According to DFT-r2SCAN, ordered W<sub>0.5</sub>Mo<sub>0.5</sub>N (space group Pmm2) (uniaxial [100] strain of -1.5%) has an a-axis lattice constant of 2.817 angstrom, a b lattice parameter of 2.885 angstrom, a c-axis lattice parameter of 4.980 angstrom, a volumetric mass density of 12.63 g cm⁻³, an avg. NN distance r<sub>NN</sub> of 2.169 angstrom and a d<sub>min</sub>(Mo–first shell) of 2.175 angstrom.
At the DFT-PBE level, Mg<sub>2</sub>PtPd (space group Fm-3m) shows an a-axis lattice constant of 6.349 angstrom, a volumetric mass density of 9.086 g cm⁻³ and an avg. NN distance r<sub>NN</sub> of 2.749 angstrom.
When CaCd2P2 (CaAl2Si2 type, P-3m1) at ambient pressure is measured, a = 4.277, c = 7.031 Å (X-ray diffraction) and the density is 4.87 g/cm³ (X-ray density, X-ray diffraction). At the DFT-PBEsol level, CaCd<sub>2</sub>P<sub>2</sub> (space group P-3m1) (P = 6 GPa) shows an a-axis lattice constant of 4.160 angstrom, a c-axis lattice parameter of 6.684 angstrom, a volumetric mass density of 5.419 g cm⁻³, an avg. NN distance r<sub>NN</sub> of 2.613 angstrom, a d<sub>min</sub>(Cd–first shell) of 2.552 angstrom and a maximum first-shell Cd–neighbour separation r<sub>max</sub> of 3.034 angstrom.
According to DFT-PBE, Sn4SSeTe2 (space group P2/m) (+3% biaxial strain in the (001) plane) has an a-axis lattice constant of 7.751 angstrom, a b lattice parameter of 4.493 angstrom, a c-axis lattice parameter of 7.376 angstrom, a volumetric mass density of 5.807 g cm⁻³, an avg. NN distance r<sub>NN</sub> of 3.051 angstrom and a d<sub>min</sub>(Sn–first shell) of 2.981 angstrom.
As measured, unstrained Ni6BSi2 (Fe2P type (C22), P-62m) has a = 6.105, c = 2.875 Å. According to DFT-PBEsol, Ni<sub>6</sub>BSi<sub>2</sub> (space group P-62m) (uniaxial [0001] strain of -0.8%) has an a-axis lattice constant of 6.097 angstrom, a c-axis lattice parameter of 2.782 angstrom, a volumetric mass density of 7.772 g cm⁻³, an avg. NN distance r<sub>NN</sub> of 2.211 angstrom, a d<sub>min</sub>(Ni–first shell) of 2.045 angstrom and a maximum first-shell Ni–neighbour separation r<sub>max</sub> of 2.782 angstrom.
At the PBE+D3(BJ) level, Nb<sub>2</sub>WMoS<sub>8</sub> (space group Cm) shows an a-axis lattice constant of 11.87 angstrom, a b lattice parameter of 3.232 angstrom, a c-axis lattice parameter of 11.22 angstrom, a volumetric mass density of 5.642 g cm⁻³, an avg. NN distance r<sub>NN</sub> of 2.416 angstrom and a conventional-cell β of 99.06 deg.
At the DFT (LDA) level, a nanosheet of Zr<sub>2</sub>SnPtSe<sub>8</sub> shows an a-axis lattice constant of 7.405 angstrom, a b lattice parameter of 12.68 angstrom, an avg. NN distance r<sub>NN</sub> of 2.561 angstrom, a thickness d from the bottommost to the topmost atom of 3.224 angstrom, a d<sub>min</sub>(Pt–first shell) of 2.503 angstrom and a maximum first-shell Pt–neighbour separation r<sub>max</sub> of 2.543 angstrom.
According to DFT-r2SCAN, ordered Si<sub>2.5</sub>Ge<sub>0.5</sub>C<sub>2</sub> (space group I-4m2) (uniaxial [001] strain of +1.5%) has an a-axis lattice constant of 3.172 angstrom, a c-axis lattice parameter of 23.88 angstrom, a volumetric mass density of 3.609 g cm⁻³, an avg. NN distance r<sub>NN</sub> of 1.948 angstrom, a d<sub>min</sub>(Ge–first shell) of 2.324 angstrom and a maximum first-shell Ge–neighbour separation r<sub>max</sub> of 2.324 angstrom.
According to DFT (LDA), PbSi<sub>7</sub>C<sub>8</sub> (space group P3m1) (P = 4 GPa) has an a-axis lattice constant of 3.118 angstrom, a c-axis lattice parameter of 20.59 angstrom, a volumetric mass density of 4.786 g cm⁻³, an avg. NN distance r<sub>NN</sub> of 1.879 angstrom, a d<sub>min</sub>(C–first shell) of 1.810 angstrom and a maximum first-shell C–neighbour separation r<sub>max</sub> of 1.903 angstrom.
According to PBE+D3(BJ), Hf2TiS6 (space group P-3m1) has an a-axis lattice constant of 3.530 angstrom, a c-axis lattice parameter of 17.03 angstrom, a volumetric mass density of 5.395 g cm⁻³ and an avg. NN distance r<sub>NN</sub> of 2.497 angstrom.
According to DFT-PBEsol, ordered Li<sub>3</sub>Cd<sub>0.5</sub>Zn<sub>0.5</sub> (space group R-3m) (biaxially strained by -3.6% in the (0001) plane) has an a-axis lattice constant of 4.393 angstrom, a c-axis lattice parameter of 22.80 angstrom, a volumetric mass density of 2.868 g cm⁻³, an avg. NN distance r<sub>NN</sub> of 2.684 angstrom, a d<sub>min</sub>(Li–first shell) of 2.669 angstrom and a maximum first-shell Li–neighbour separation r<sub>max</sub> of 3.185 angstrom.
According to DFT-PBE, HfZrO4 (space group Pc) (+0.5% biaxial strain in the (100) plane) has an a-axis lattice constant of 5.060 angstrom, a b lattice parameter of 5.321 angstrom, a c-axis lattice parameter of 5.130 angstrom, a volumetric mass density of 8.025 g cm⁻³, an avg. NN distance r<sub>NN</sub> of 2.070 angstrom and a d<sub>min</sub>(Zr–first shell) of 2.049 angstrom.
According to DFT-PBE, CSi2 (space group C2/m) (-0.8% biaxial strain in the (100) plane) has an a-axis lattice constant of 11.31 angstrom, a b lattice parameter of 3.207 angstrom, a c-axis lattice parameter of 4.851 angstrom, a volumetric mass density of 2.848 g cm⁻³, an avg. NN distance r<sub>NN</sub> of 1.813 angstrom and a d<sub>min</sub>(Si–first shell) of 1.934 angstrom.
At the PBE+U level, V7FeO12 (space group Cm) shows an a-axis lattice constant of 10.45 angstrom, a b lattice parameter of 7.608 angstrom, a c-axis lattice parameter of 7.499 angstrom and a conventional-cell β of 133.5 deg.
According to DFT-PBEsol, LaPbAlTiO6 (space group F-43m) has an a-axis lattice constant of 7.692 angstrom, a volumetric mass density of 7.545 g cm⁻³, an avg. NN distance r<sub>NN</sub> of 2.068 angstrom, a d<sub>min</sub>(Ti–first shell) of 1.946 angstrom and a maximum first-shell Ti–neighbour separation r<sub>max</sub> of 1.946 angstrom.
According to DFT-PBE, V<sub>7</sub>Ni<sub>6</sub>B<sub>8</sub> (space group P6/m) has an a-axis lattice constant of 8.571 angstrom and a c-axis lattice parameter of 3.099 angstrom.
At the rev-vdW-DF2 level, Sc2Ge2Te5 (space group P-3m1) (+3% biaxial strain in the (0001) plane) shows an a-axis lattice constant of 4.293 angstrom, a c-axis lattice parameter of 16.70 angstrom, a volumetric mass density of 5.440 g cm⁻³, an avg. NN distance r<sub>NN</sub> of 2.945 angstrom, a d<sub>min</sub>(Te–first shell) of 2.866 angstrom and a maximum first-shell Te–neighbour separation r<sub>max</sub> of 3.098 angstrom.
At the DFT-PBEsol level, YSc<sub>3</sub>Al<sub>3</sub>N<sub>7</sub> (space group R3m) (biaxially strained by +2.4% in the (0001) plane) shows an a-axis lattice constant of 3.165 angstrom, a c-axis lattice parameter of 52.25 angstrom, a volumetric mass density of 4.427 g cm⁻³, an avg. NN distance r<sub>NN</sub> of 2.189 angstrom, a d<sub>min</sub>(Al–first shell) of 2.137 angstrom and a maximum first-shell Al–neighbour separation r<sub>max</sub> of 2.162 angstrom.
According to DFT-PBEsol, Ba<sub>3</sub>IrMn<sub>2</sub>O<sub>9</sub> (space group R3m) (biaxially strained by -4.5% in the (0001) plane) has an a-axis lattice constant of 5.370 angstrom, a c-axis lattice parameter of 21.94 angstrom, a volumetric mass density of 7.803 g cm⁻³, an avg. NN distance r<sub>NN</sub> of 2.056 angstrom, a d<sub>min</sub>(Ba–first shell) of 2.685 angstrom and a maximum first-shell Ba–neighbour separation r<sub>max</sub> of 3.485 angstrom.
According to DFT-PBE, NaLiB<sub>2</sub>O<sub>4</sub> (space group I-4) (P = 1.5 GPa) has an a-axis lattice constant of 4.464 angstrom, a c-axis lattice parameter of 19.36 angstrom, a volumetric mass density of 2.983 g cm⁻³, an avg. NN distance r<sub>NN</sub> of 1.652 angstrom, a d<sub>min</sub>(Na–first shell) of 2.176 angstrom and a maximum first-shell Na–neighbour separation r<sub>max</sub> of 2.201 angstrom.
At the PBE+U level, Na2CrV3O8 (space group P1) shows an a-axis lattice constant of 5.988 angstrom, a b lattice parameter of 5.994 angstrom and a c-axis lattice parameter of 6.351 angstrom.
Experiment gives Ge2N2O (Cmc21) a = 9.312, b = 5.755, c = 5.105 Å (diffraction, on the paper's own axes). At the DFT-PBEsol level, Ge<sub>2</sub>N<sub>2</sub>O (space group Cmc2<sub>1</sub>) (biaxially strained by +0.8% in the (001) plane) shows an a-axis lattice constant of 9.414 angstrom, a b lattice parameter of 5.830 angstrom, a c-axis lattice parameter of 5.118 angstrom, a volumetric mass density of 4.475 g cm⁻³, a maximum first-shell Ge–neighbour separation r<sub>max</sub> of 1.840 angstrom and a strain component in the direction normal to (001) of -0.168 %.
At the DFT-PBE level, Zr2Si3C5 (space group R3m) shows an a-axis lattice constant of 3.282 angstrom, a c-axis lattice parameter of 41.33 angstrom, a volumetric mass density of 4.222 g cm⁻³ and an avg. NN distance r<sub>NN</sub> of 1.956 angstrom.
According to DFT (LDA), ordered In<sub>0.5</sub>Ga<sub>0.5</sub>N (space group P3m1) (P3m1 ordered phase, 50% dissimilar pairs) has an a-axis lattice constant of 3.324 angstrom, a c-axis lattice parameter of 10.92 angstrom, a volumetric mass density of 6.755 g cm⁻³ and an avg. NN distance r<sub>NN</sub> of 1.976 angstrom.